Computed values

1. hexagonal VBC (P-6m2): PET-OMat-S (machine-learned potential) elastic constant C44 35.80 GPa, Poisson's ratio (Hill average) 0.347
2. rhombohedral Zn<sub>2</sub>TiSnO<sub>6</sub> (R3): HSE computed band gap 4.25 eV
3. trigonal NbS<sub>2</sub> (P-3m1), under biaxial strain of +3% in the (0001) plane, other dimensions fixed: GFN1-xTB (tight binding) lowest optical phonon at the zone centre (negative if imaginary) 113.1 cm⁻¹
4. SnSSe, sheet, -1.2% biaxial strain in its plane: PBE+D3(BJ) (remark: doubtful) electron affinity 4.98 eV
5. tetragonal TaTiRu<sub>2</sub> (P4/mmm), shear strain of +4.5% between the [110] and [001] directions: GGA-PBEsol (remark: doubtful) density of states within about 0.2 eV of the Fermi level 0.854 states/eV per atom
6. monoclinic ScCu<sub>3</sub>In<sub>2</sub>O<sub>6</sub> (C2/m): MACE-MPA-0 (machine-learned potential) bulk modulus 115 GPa
7. trigonal CSi<sub>3</sub> (P3m1), uniaxially strained by -1.2% along [0001]: PET-OMAD-S (machine-learned potential) energy relative to the unstrained cell 1.761 meV/atom, uniaxial stress, positive in tension -3.330 GPa
8. tetragonal TaNiAl<sub>2</sub> (I4/mmm): optB88-vdW density of states within about 0.2 eV of the Fermi level 0.885 states/eV per atom, mean Fermi velocity 2.545 10⁵ m/s
9. tetragonal ordered CaZr<sub>0.5</sub>Ti<sub>0.5</sub>O<sub>3</sub> (P4/mmm): PBEsol+U (remark: doubtful) hole mass (harmonic mean over directions) 1.443 m_e
10. trigonal ordered ZnS<sub>0.75</sub>Te<sub>0.25</sub> (P3m1): PBEsol+D3 mean electron effective mass 0.15 m_e
11. β-Mg2P2O7 (C2/m): HSE06@PBE computed smallest direct gap 7.656 eV
12. CsCdI2Br (Pmmm), +2.4% uniaxial strain along [010]: GGA-PBEsol volume 38.1 Å³/atom
13. trigonal ordered Cd<sub>0.75</sub>Mg<sub>0.25</sub>Se<sub>0.75</sub>Te<sub>0.25</sub> (P3m1): GGA-PBEsol density 5.134 g/cm³, mean distance to the nearest neighbour 2.637 Å, lattice constant a 4.364 Å, lattice constant c 14.24 Å, mean distance from the Mg site to its 4 nearest neighbours 2.692 Å
14. trigonal HfZr<sub>2</sub>CN<sub>2</sub> (P3m1), uniaxially strained by +2.4% along [0001]: GGA-PBEsol density of states within about 0.2 eV of the Fermi level 0.281 states/eV per atom, energy relative to the unstrained cell 7.861 meV/atom, uniaxial stress, positive in tension 8.810 GPa
15. cubic ScN (Fm-3m), uniaxially strained by -2% along [111]: GGA-PBEsol density of states within about 0.2 eV of the Fermi level 0.033 states/eV per atom, energy relative to the unstrained cell 5.852 meV/atom, uniaxial stress, positive in tension -7.995 GPa
16. BaPbZrHfO6 (I-4): GGA-PBEsol density 8.320 g/cm³, mean distance to the nearest neighbour 2.208 Å, lattice constant a 5.826 Å, lattice constant c 8.352 Å, mean distance from the Ba site to its 8 nearest neighbours 2.841 Å
17. tetragonal ZrGeO<sub>4</sub> (I-4m2): PET-OMAD-S (machine-learned potential) elastic constant C44 42.54 GPa, Poisson's ratio (Hill average) 0.358, longitudinal speed of sound in a polycrystal 7.042 km/s, transverse speed of sound in a polycrystal 3.308 km/s, elastic Debye temperature 478.8 K
18. rhombohedral MgCoO<sub>3</sub> (R-3): HSE largest spin moment on one atom 0.654 μB
19. cotunnite-type CaH<sub>2</sub> (Pnma): PBE0@PBE computed band gap 4.84 eV
20. VSn2S6 (P-3m1): GGA-PBEsol net magnetic moment 0.12 μB/atom
21. HfTiO4 (P-4m2): MACE-MPA-0 (machine-learned potential) (remark: without LO-TO splitting) highest zone-center phonon frequency 671 cm-1
22. K1 Li1 N2 Sn1 (P$\bar{4}$m2): PET-OMat-S (machine-learned potential) volume 17.6 Å³/atom
23. anatase HfO<sub>2</sub>: r²SCAN computed smallest direct gap 5.300 eV; vs experimental value: HfO2 (phase not stated): smallest direct gap 5.9 eV
24. tetragonal RhCuAl<sub>4</sub> (I422), uniaxially strained by +2% along [110]: MACE-MPA-0 (machine-learned potential) energy relative to the unstrained cell 3.245 meV/atom, uniaxial stress, positive in tension 3.414 GPa
25. orthorhombic Ta<sub>2</sub>WMo<sub>2</sub> (Fmmm): GGA-PBE density of states within about 0.2 eV of the Fermi level 0.553 states/eV per atom
26. hexagonal RbPb<sub>2</sub>PBr<sub>2</sub> (P-6m2), +2% equibiaxial strain in (0001): RPBE (remark: without LO-TO splitting) highest zone-center phonon frequency 182 cm-1
27. 2H-WSe<sub>2</sub>: GFN1-xTB (tight binding) elastic constant C13 11.90 GPa, elastic constant C33 77.27 GPa, elastic constant C44 17.54 GPa, Poisson's ratio (Hill average) 0.207; vs experimental value: WSe2 (2H, P63/mmc): C33 52.1 GPa (few layers, 300 K, Raman spectroscopy with linear chain analysis), C44 18.6 GPa (few layers, 300 K, Raman spectroscopy with linear chain analysis)
28. rock salt CaS, uniaxially strained by -1% along [001]: GW (G0W0@LDA) computed band gap 4.23 eV; vs experimental value: unstrained CaS (Fm-3m): band gap 4.4 eV
29. monoclinic CuMn<sub>2</sub>BiSe<sub>4</sub> (Cm): LDA net magnetic moment 0.00 μB/atom
30. trigonal B<sub>2</sub>NAs (P3m1), constrained to the B<sub>2</sub>NP lattice: LDA bulk modulus 281 GPa
31. monoclinic ordered Hf<sub>0.5</sub>Ti<sub>0.5</sub>PtS<sub>4</sub> (C2/m): AM05 (remark: doubtful: it includes the strain energy of another functional's geometry) formation energy -0.77 eV/atom
32. orthorhombic Ni<sub>2</sub>GeO<sub>4</sub>F<sub>2</sub> (Pnma): GGA-PBEsol density of states within about 0.4 eV of the Fermi level 0.364 states/eV per atom, spin polarisation near the Fermi level 66.05 %, largest spin moment on one atom 0.756 μB